Computed values

bismuth orthoborate (space group #160) by HSE06+D3 => theoretical band-gap energy (incl. SOC) 4.24 eV, formation energy with respect to competing phases 55 meV/atom
Cs2TlLuI6 (space group Fm-3m) by HSEsol => theoretical band-gap energy (incl. SOC) 3.37 eV, formation energy with respect to competing phases 34 meV/atom
ZnNa$_2$SiTe$_4$ (space group #121) by HSEsol => theoretical band-gap energy (incl. SOC) 1.03 eV, formation energy with respect to competing phases 22 meV/atom
SnSrLi$_2$S$_4$ (space group #121), gap: HSE06, wavelength: 589, thickness: 500 by HSE06, changed by as much as spin-orbit coupling changes PBE's => theoretical band-gap energy (incl. SOC) 3.65 eV [experiment: band gap = 3.1 eV (tetragonal)]
Sn$_5$Ca$_6$Si$_7$O$_{30}$ (space group #2) by r2SCANh => theoretical band-gap energy (incl. SOC) 5.07 eV, ρ$_{calc}$ 4.44 g/cm3, formation energy with respect to competing phases 16 meV/atom
La$_3$SbSe$_3$ (space group #5) by HSEsol => theoretical band-gap energy (incl. SOC) 0.71 eV, formation energy with respect to competing phases -6 meV/atom
demicheleite-(Cl) (BiSCl) (space group Pnma), gap: HSE06, wavelength: 900, thickness: 500 by HSE06, changed by as much as spin-orbit coupling changes PBE's => theoretical band-gap energy (incl. SOC) 1.92 eV [experiment: band gap = 1.9 eV (powder)]
HfSn2O6 (space group Pnnm), gap: HSE06, wavelength: 589, thickness: 500 by HSE06, changed by as much as spin-orbit coupling changes PBE's => theoretical band-gap energy (incl. SOC) 3.71 eV
Pb$_2$BaF$_6$ (space group #174) by HSEsol => theoretical band-gap energy (incl. SOC) 4.83 eV, formation energy with respect to competing phases 38 meV/atom
Tl2Au4Se3 (space group Pmmn), gap: HSE06, wavelength: 589, thickness: 500 by HSE06, changed by as much as spin-orbit coupling changes PBE's => theoretical band-gap energy (incl. SOC) 1.34 eV